DFT results

compound  symmetry  system  theory  V/N [Å³/atom]  experiment
PbSi3  Fmm2  -  PET-MAD-S 1.6 (machine-learned potential)  26.0  -
reidite (ZrSiO₄)  -  (001) in-plane biaxial strain of +0.5%  rigid-ion Morse (force field)  10.0  unstrained ZrSiO4 (I41/a): volume 10.09 Å³/atom (diffraction)
orthorhombic Cu₄PdNiSn₂  Pmm2  (001) in-plane biaxial strain of -1%  PBEsol  13.8  -
triclinic Tl₂SnSe₃  P1̄  -  PET-OMAD-S (machine-learned potential)  29.3  Tl2SnSe3 (Pnma): volume 29.10 Å³/atom (diffraction)
monoclinic Sc₂YLuO₆  Pm  -  MACE-MPA-0 (machine-learned potential)  13.6  -
Cu2ZrP2  P-3m1  +1.2% uniaxial strain along [0001]  PET-OMAD-S (machine-learned potential)  15.1  -
hcp La  -  (0001) in-plane biaxial strain of -0.8%  r2SCAN  37.5  unstrained La (Fm-3m): volume 37.30 Å³/atom (diffraction)
tetragonal Fe₆PtNi₅  P4/mmm  +0.8% strain applied along the [110] axis  PBE  11.9  -
cubic KSnI₃  -  -  LDA  44.6  -
rhombohedral Li₇TaO₆  R3  (0001) in-plane biaxial strain of +1.5%  MACE-MPA-0 (machine-learned potential)  9.8  -
monoclinic CoCu₂Pd₃In₆  P2/m  -  PBE  19.8  -
monoclinic MgZnO₂  Cm  -  MACE-MPA-0 (machine-learned potential)  12.3  -
tetragonal V₄Zn₅  I4/mmm  -  PBE  13.8  volume 14.22 Å³/atom (diffraction)
A15 Nb₃Ga  Pm3̄n  +3% strain applied along the [001] axis  PBE  17.5  unstrained Nb3Ga (Pm-3n): volume 17.21 Å³/atom (diffraction)
tetragonal Pb₂HfZrO₆  P4/mmm  -  PBEsol  14.1  -
B2 VRu  Pm-3m  -  PBE  13.6  volume 13.50 Å³/atom (diffraction)